{"compound": "WMo3Se8", "space_group": "Pmm2", "method": "MACE-MPA-0 (machine-learned potential)", "remark": "doubtful: it includes the strain energy of another functional's geometry", "enthalpy of formation [eV atom⁻¹]": -0.61}
{"compound": "Cu3Au-type HfRh3(111) slab", "system": "4.5 Å slab", "method": "DFT-PBE", "average nearest-neighbor distance [Å]": 2.655, "film thickness (nucleus to nucleus) [Å]": 2.144, "shortest interatomic contact [Å]": 2.655}
{"compound": "CdZnSSe", "space_group": "No. 26", "system": "neutral vacancy on the Zn sublattice, relative to the pure elements, supercell of 32 atoms", "method": "DFT (LDA)", "remark": "doubtful: it includes the strain energy of another functional's geometry", "formation energy [eV]": 3.68}
{"compound": "ordered Ta0.75Nb0.25C", "space_group": "No. 123", "method": "PET-MAD-S 1.6 (machine-learned potential)", "minimum optical phonon frequency ω_min at the Γ point (imaginary modes negative) [cm⁻¹]": 10.78}
{"compound": "tantalum carbide(11-20) slab", "space_group": "No. 194", "system": "3.7 Å slab", "method": "DFT-PBE", "DOS near EF (about ±0.2 eV) [states/eV per atom]": 0.603}
{"compound": "SnGeSTe", "space_group": "R3m", "system": "Sb substituting for Te, 1 in 7", "method": "PW91", "remark": "doubtful: it includes the strain energy of another functional's geometry", "energy of substitution [eV]": 1.02}
{"compound": "Cu3Al4(100) slab", "space_group": "No. 12", "system": "13.0 Å slab", "method": "DFT-PBE", "calculated energy gap [eV]": 0.00}
{"compound": "cadmium silicon arsenide(11-20) slab", "space_group": "No. 160", "system": "8.2 Å slab", "method": "PBE+D3(BJ)", "surface energy per unit area [J m-2]": 0.40}
{"compound": "antimony selenide", "space_group": "No. 62", "system": "2D sheet, 1 ML", "method": "PET-OMAD-S+D3(BJ) (machine-learned potential)", "energy of cleavage [J m-2]": 0.90}
{"compound": "ZnSiAs2", "space_group": "R3m", "system": "Ga substituting for Zn, 1 in 7", "method": "DFT-PBE", "DOS near EF (about ±0.4 eV) [states/eV per atom]": 0.175}
{"compound": "HInO2(100) slab", "space_group": "No. 31", "system": "5.0 Å slab", "method": "DFT-PBE", "surface energy per unit area [J m-2]": 1.19}
{"compound": "AlBN2(11-20) slab", "space_group": "No. 160", "system": "8.5 Å slab", "method": "DFT-PBEsol", "E_vac − E_VBM [eV]": 5.05}
{"compound": "ordered Mg0.5Zn0.5O", "space_group": "No. 6", "system": "N substituting for O (site 6 of 8), doped with 12.5% nitrogen", "method": "DFT-HSE06", "calculated largest energy gap near the Fermi level [eV]": 1.328, "calculated energy gap between occupied and unoccupied states [eV]": 0.000, "total spin magnetic moment of the cell [μB]": 1, "largest single-site spin moment (m_max) [μB]": 0.616, "measured": "Mg0.5Zn0.5O (alloy, P63mc): band gap = 4.5 eV (film)"}
{"compound": "ordered In1.5Al0.5O3", "space_group": "No. 146", "system": "Zn substituting for Al, 1 out of 4", "method": "MACE-MPA-0+D3(BJ) (machine-learned potential)", "energy of substitution [eV]": 4.73}
{"compound": "MgSn2PbO4", "space_group": "No. 107", "method": "DFT (LDA)", "remark": "doubtful: the cell and its end members may not have kept one structure", "mixing enthalpy with respect to I4mm Sn3PbO4 and I4mm Mg3PbO4 [meV atom⁻¹]": 2.134}
{"compound": "chromium", "system": "(111) surface slab, approximately 7 Å thick, with Mo on the outermost Cr sites", "method": "DFT (LDA)", "E_vac − EF [eV]": 3.91}
{"compound": "HfTa2Nb2C5", "space_group": "No. 8", "method": "r2SCAN+SOC", "DOS near EF (about ±0.4 eV) [states/eV per atom]": 0.283}
{"compound": "YScAl2N4", "space_group": "No. 47", "method": "r2SCAN+rVV10", "enthalpy of formation [eV atom⁻¹]": -1.50}
{"compound": "SbBiSeTe2", "space_group": "No. 160", "system": "2D sheet, 3 monolayers", "method": "PBE+D3(BJ)", "remark": "doubtful", "EA [eV]": 4.47}
{"compound": "body-centered cubic niobium", "system": "neutral lattice vacancy, 32-atom host supercell", "method": "DFT-PBEsol", "remark": "doubtful", "DOS near EF (about ±0.4 eV) [states/eV per atom]": 1.250}
{"compound": "GeSi4C(010) slab", "space_group": "No. 44", "system": "7.2 Å slab", "method": "DFT-PBEsol", "DOS near EF (about ±0.2 eV) [states/eV per atom]": 0.236}
{"compound": "TiWO5(100) slab", "space_group": "No. 31", "system": "5.7 Å slab", "method": "vdW-DF-C09", "calculated minimum direct band gap [eV]": 2.429}
{"compound": "bcc molybdenum(111) slab", "system": "4.5 Å slab", "method": "DFT-PBEsol", "remark": "doubtful", "E_vac − EF [eV]": 3.97, "measured": "work function = 4.3 eV (single crystal, (111) face, thermionic emission)"}
{"compound": "In2AlP2As(100) slab", "space_group": "No. 44", "system": "8.3 Å slab", "method": "HSE06@PBE", "calculated energy gap [eV]": 2.11}
{"compound": "In2GaSb3(100) slab", "space_group": "No. 44", "system": "4.5 Å slab", "method": "DFT-r2SCAN", "surface energy per unit area [J m-2]": 0.39}
{"compound": "Zn5SSe4", "space_group": "R3m", "method": "DFT-PBE", "V/N [Å3/atom]": 22.9}
{"compound": "In2GaAlSb4", "space_group": "No. 121", "method": "PET-MAD-S 1.6 (machine-learned potential)", "incompressibility [GPa]": 45}
{"compound": "Co2AgPd", "space_group": "No. 10", "method": "DFT (LDA)", "DOS near EF (about ±0.4 eV) [states/eV per atom]": 1.229, "spin polarization around the Fermi energy [%]": -74.81, "largest single-site spin moment (m_max) [μB]": 1.763}
{"compound": "WSiC2(11-20) slab", "space_group": "No. 160", "system": "7.8 Å slab", "method": "DFT-PBE", "DOS near EF (about ±0.2 eV) [states/eV per atom]": 0.417}
{"compound": "BiSbO4", "space_group": "Cmmm", "system": "(010) surface, 7.4 Å film", "method": "PBE+D4", "E_vac − E_VBM [eV]": 6.29}
{"compound": "tetradymite-type Sb2SeTe2", "space_group": "No. 166", "system": "2D sheet, 1 ML", "method": "PET-OMat-S+D3(BJ) (machine-learned potential)", "enthalpy of formation [eV atom⁻¹]": -0.12}
{"compound": "Ni2AuIn2(11-20) slab", "space_group": "No. 156", "system": "6.4 Å slab", "method": "DFT-r2SCAN", "E_vac − EF [eV]": 4.55}